{"formula": "sodium bismuth titanate", "sg": "I-42m, no. 121", "xc": "GGA-PBE", "volume [Å³ per atom]": 11.7}
{"formula": "MgZn3O4", "sg": "Pm", "case": "+4.5% shear strain between [100] and [001]", "xc": "HSE06@PBE", "theoretical band gap [eV]": 2.99, "lab value": "MgZn3O4 (alloy, P63mc): band gap = 3.83 eV (film, optical absorption)"}
{"formula": "silver gallium telluride", "sg": "I-42d, no. 122", "xc": "MACE-MPA-0 (machine-learned potential)", "formation energy [eV per atom]": -0.32, "lab value": "formation enthalpy = -119.6 kJ/mol, or -0.3099 eV/atom (298 K, EMF)"}
{"formula": "CaPb2Zr3O9", "sg": "Amm2, no. 38", "case": "+1% uniaxial strain along [010]", "xc": "GGA-PBEsol", "volume [Å³ per atom]": 14.4}
{"formula": "Ti2VPt", "sg": "Fm-3m, no. 225", "xc": "PET-OMat-S (machine-learned potential)", "shear modulus (Hill average) [GPa]": 51.22, "Young's modulus (Hill average) [GPa]": 138.4, "elastic constant C11 [GPa]": 227.7, "elastic constant C12 [GPa]": 118.2, "elastic constant C44 [GPa]": 48.98, "Poisson's ratio (Hill average)": 0.351}
{"formula": "CsRb2NiF6", "sg": "R-3", "xc": "PBE+U", "lattice constant a [Å]": 6.757, "lattice constant c [Å]": 15.39}
{"formula": "CaLi9Co2", "sg": "P6/mmm, no. 191", "xc": "LDA", "density of states within about 0.4 eV of the Fermi level [states/eV per atom]": 0.807, "spin polarisation near the Fermi level [%]": -39.04, "largest spin moment on one atom [μB]": 1.125}
{"formula": "Al6N5Sb", "sg": "Cm", "xc": "revTPSS", "remark": "doubtful: it includes the strain energy of another functional's geometry", "formation energy [eV per atom]": -0.94}
{"formula": "GaAlPAs", "sg": "R3m, no. 160", "case": "+1% biaxial strain in the (11-20) plane", "xc": "GFN1-xTB (tight binding)", "volume [Å³ per atom]": 22.6}
{"formula": "ordered Hf0.5Ti0.5B", "sg": "Pmc2_1, no. 26", "case": "+2% uniaxial strain along [100]", "xc": "PET-MAD-S 1.6 (machine-learned potential)", "energy relative to the unstrained cell [meV/atom]": 5.778, "uniaxial stress, positive in tension [GPa]": 7.796}
{"formula": "Ge2As2Te5", "sg": "P-3m1", "xc": "rVV10", "volume [Å³ per atom]": 29.0}
{"formula": "TiGe3O8", "sg": "Cmmm, no. 65", "xc": "GGA-PBEsol", "density [g/cm³]": 5.625, "mean distance to the nearest neighbour [Å]": 1.897, "lattice constant a [Å]": 6.306, "lattice constant b [Å]": 6.336, "lattice constant c [Å]": 5.819, "mean distance from the Ge site to its 6 nearest neighbours [Å]": 1.903}
{"formula": "ordered Ta0.5Nb0.5N", "sg": "P4/mmm, no. 123", "xc": "LDA", "remark": "doubtful", "density of states within about 0.2 eV of the Fermi level [states/eV per atom]": 0.458, "mean Fermi velocity [10⁵ m/s]": 8.028}
{"formula": "ordered AlSe0.5S0.5", "sg": "P-6m2, no. 187", "case": "+0.8% biaxial strain in the (0001) plane", "xc": "PET-OMat-S+D3(BJ) (machine-learned potential)", "remark": "without LO-TO splitting", "highest zone-center phonon frequency [cm⁻¹]": 469}
{"formula": "EuZnAlP2", "sg": "P21/m", "xc": "SevenNet-0 (machine-learned potential)", "remark": "without LO-TO splitting", "highest zone-center phonon frequency [cm⁻¹]": 318}
{"formula": "HfTiSi4", "sg": "Amm2", "case": "+1.2% shear strain between [010] and [100]", "xc": "GGA-PBE", "density of states within about 0.2 eV of the Fermi level [states/eV per atom]": 0.239, "energy relative to the unstrained cell [meV/atom]": 0.896, "shear stress [GPa]": 1.550}
{"formula": "GeZrO4", "sg": "Cmmm, no. 65", "xc": "PW91", "transverse speed of sound in a polycrystal [km/s]": 4.247, "elastic Debye temperature [K]": 622.6}
{"formula": "MgCu2-type SrAl2", "sg": "Fd-3m", "xc": "RPBE", "density of states within about 0.2 eV of the Fermi level [states/eV per atom]": 0.511}
{"formula": "Sc6FeSb2", "sg": "P-62m", "case": "-3% biaxial strain in the (0001) plane, other dimensions held", "xc": "GGA-PBEsol", "density of states within about 0.2 eV of the Fermi level [states/eV per atom]": 0.914, "energy relative to the unstrained cell [meV/atom]": 25.94, "mean in-plane stress, positive in tension [GPa]": -6.910}
{"formula": "PbSnPF", "sg": "Amm2, no. 38", "case": "at 4 GPa", "xc": "PW91", "density of states within about 0.2 eV of the Fermi level [states/eV per atom]": 0.253, "mean Fermi velocity [10⁵ m/s]": 5.788}
{"formula": "WMo3N4", "sg": "Fdd2", "xc": "r²SCAN", "formation energy [eV per atom]": -0.44}
{"formula": "Ta3MoS6", "sg": "R3, no. 146", "xc": "PET-OMAD-S (machine-learned potential)", "remark": "without LO-TO splitting", "highest zone-center phonon frequency [cm⁻¹]": 455}
{"formula": "Pd2Te2SeS", "sg": "P3m1, no. 156", "case": "P3m1 order with 50% unlike pairs", "xc": "PBE+D3(BJ)", "density of states within about 0.4 eV of the Fermi level [states/eV per atom]": 0.418}
{"formula": "Ag2In4Sn", "sg": "I4mm, no. 107", "case": "+0.8% biaxial strain in the (100) plane", "xc": "GGA-PBEsol", "volume [Å³ per atom]": 22.9}
{"formula": "Mn3S4", "sg": "Fd-3m", "xc": "LDA", "remark": "not the ground state; doubtful", "formation energy [eV per atom]": -0.71}
{"formula": "ordered In0.5Al0.5P", "sg": "P-4m2, no. 115", "xc": "HSE06@PBE", "theoretical smallest direct gap [eV]": 2.527, "lab value": "In0.5Al0.5P (alloy, F-43m): smallest direct gap = 2.61 eV (film, 6e+17 carriers per cm³, p-type cladding layer in laser structure, photoreflectance)"}
{"formula": "ZrN", "sg": "P63/mmc", "case": "+1.5% biaxial strain in the (0001) plane", "xc": "r²SCAN", "remark": "doubtful", "mean Fermi velocity [10⁵ m/s]": 4.588}
{"formula": "Ca2SbTaO6", "sg": "I4/m", "xc": "RPBE", "mean electron effective mass [electron masses]": 0.54}
{"formula": "Ba2RuPbO6", "sg": "P4/mmm, no. 123", "case": "+3.6% uniaxial strain along [100], other dimensions held", "xc": "GGA-PBEsol", "net magnetic moment [μB per atom]": 0.29}
{"formula": "hexagonal-diamond Ge", "sg": "P63/mmc", "case": "+1.5% shear strain between [1-100] and [0001]", "xc": "HSE", "remark": "doubtful: the step to a band edge, which was taken from another method's bands, may not hold here", "theoretical band gap [eV]": 0.00}
{"formula": "cubic zinc indium sulfide", "xc": "GGA-PBEsol", "density [g/cm³]": 4.741, "mean distance to the nearest neighbour [Å]": 2.432, "lattice constant a [Å]": 10.59, "mean distance from the In site to its 6 nearest neighbours [Å]": 2.606, "lab value": "density = 4.74 g/cm³ (spinel, prepared at 40 kbar and 670 K, quenched), a = 10.59 Å (spinel, prepared at 40 kbar and 670 K, quenched)"}
{"formula": "Cs2ScInBr6", "sg": "Fm-3m", "xc": "LDA", "theoretical smallest direct gap [eV]": 2.357}